Compound & Space group & System & Theory & Remark & Result & experiment \\
\hline
monoclinic Zr₂Y₂O₇ & C2/m & - & PBEsol & without LO-TO splitting & highest Γ-point phonon frequency 825 1/cm & - \\
orthorhombic PbHf₃O₈ & Immm & -2% biaxial strain in the (001) plane & TASK & - & calculated minimum direct band gap 2.778 eV & - \\
rhombohedral Al₂In₃P₂As₃ & R3m & - & PBEsol0 & - & cell volume per atom 24.4 Å³/atom & - \\
tetragonal AlGaCaS₄ & P4/nbm & - & HSE06 & - & ρ 2.837 g cm⁻³; average nearest-neighbour interatomic distance 2.368 Å; cell parameter a 7.221 Å; lattice constant c 5.949 Å; average nearest-neighbor distance at the 8-coordinate Ca site 3.048 Å & - \\
Cd3ZnS2Te2 & R3m & - & PBEsol & - & lowest zone-center optical phonon frequency (negative if imaginary) 24.64 1/cm & - \\
tetragonal Li₂MgSiSe₄ & I4̄2m & - & PET-OMAD-S (machine-learned potential) & - & lowest zone-center optical phonon frequency (negative if imaginary) 66.73 1/cm & - \\
LaBrI2 & P21/m & - & optB88-vdW & - & calculated energy gap 2.20 eV & - \\
rock-salt GeSe & - & - & r2SCAN+rVV10 & - & cell volume per atom 21.9 Å³/atom & GeSe (Pnma): volume 22.57 Å³/atom (diffraction) \\
monoclinic ZrHf₂S₆ & Cm & - & PET-OMAD-S (machine-learned potential) & - & cell volume per atom 21.8 Å³/atom & - \\
orthorhombic Na₂GeBr₂Cl₂ & Cmmm & +3% uniaxial strain along [010], other dimensions held & rev-vdW-DF2 & - & calculated minimum direct band gap 2.988 eV & - \\
tetragonal Ag₂RuSc₃ & P4/mmm & +1% uniaxial strain along [001] & vdW-DF3-opt2 & - & N(E) within ~0.2 eV of EF 0.720 states/eV per atom; E_strained − E_unstrained 0.541 meV per atom; σ (uniaxial, tension positive) 0.736 GPa & - \\
rhombohedral AlGaPdLa & R3m & - & MS2 & - & N(E) within ~0.2 eV of EF 0.616 states/eV per atom; average Fermi velocity 4.088 10⁵ m/s & - \\
tetragonal ZnScBa & P4/mmm & - & r²SCAN & - & cell volume per atom 29.4 Å³/atom & - \\
Pb2MgS3 & P-3m1 & - & HSE06 & - & lowest zone-center optical phonon frequency (negative if imaginary) 45.94 1/cm & - \\
AlIn3P2AsSb & P1 & - & MACE-MPA-0+D3(BJ) (machine-learned potential) & - & lowest zone-center optical phonon frequency (negative if imaginary) 59.42 1/cm & - \\
rhombohedral SnSiGe₂ & R3m & +3% biaxial strain in the (0001) plane & GAM & - & cell volume per atom 28.0 Å³/atom & - \\
monoclinic Ga₃In₃Sb₂As₂P₂ & Cm & - & r²SCAN & - & formation enthalpy -0.31 eV per atom & - \\
spinel Al₂CdO₄ & Fd3̄m & +1.5% shear strain between [110] and [001] & r²SCAN & - & static dielectric constant κ 9.2 & - \\
rhombohedral Bi₂AsS & R3̄m & - & LDA & - & N(E) within ~0.2 eV of EF 0.460 states/eV per atom; average Fermi velocity 9.132 10⁵ m/s & - \\
tetragonal NbPO₅ & P4/nmm & -0.8% biaxial strain in the (100) plane & PBEsol & - & lowest zone-center optical phonon frequency (negative if imaginary) -32.83 1/cm & - \\
trigonal SnSrF₆ & P312 & - & LDA & doubtful: it includes the strain energy of another functional's geometry & formation enthalpy -3.27 eV per atom & - \\
tetragonal ReNCl₄ & I4 & at 6 GPa & HISS & - & calculated energy gap 1.99 eV & - \\
orthorhombic CuMo & Pmma & - & HSE06 & - & N(E) within ~0.2 eV of EF 0.515 states/eV per atom; average Fermi velocity 5.142 10⁵ m/s & - \\
trigonal MgCd₂SeTe₂ & P3m1 & - & PBEsol & - & Debye temperature derived from elastic moduli 173.3 K & - \\
monoclinic Bi₃Al₃Cd₂ZnS₃ & Cm & - & r²SCAN & - & formation enthalpy -0.43 eV per atom & - \\
hexagonal IrB₃ & P6̄m2 & - & r²SCAN & - & resistivity ρ at 300 K 16.5 μΩ·cm & - \\
orthorhombic IrTaSi₂ & Pmc2₁ & - & HSE03 & - & cell volume per atom 14.5 Å³/atom & - \\
hexagonal Al₃Cd₂Sr & P6/mmm & - & MS2 & - & calculated energy gap 0.00 eV & - \\
Sc2NiP & Amm2 & - & PET-OMat-S (machine-learned potential) & without LO-TO splitting & highest Γ-point phonon frequency 324 1/cm & - \\
CaAgMgSi2 & I-4m2 & - & PET-MAD-S 1.6 (machine-learned potential) & - & formation enthalpy -0.35 eV per atom & - \\
tetragonal AuV₈ & I4/mmm & -2% biaxial strain in the (001) plane & HSE06 & - & cell volume per atom 13.2 Å³/atom & - \\
TaZrCrRu & P4mm & - & HSE06 & - & net magnetic moment μ 0.22 μ_B/atom & - \\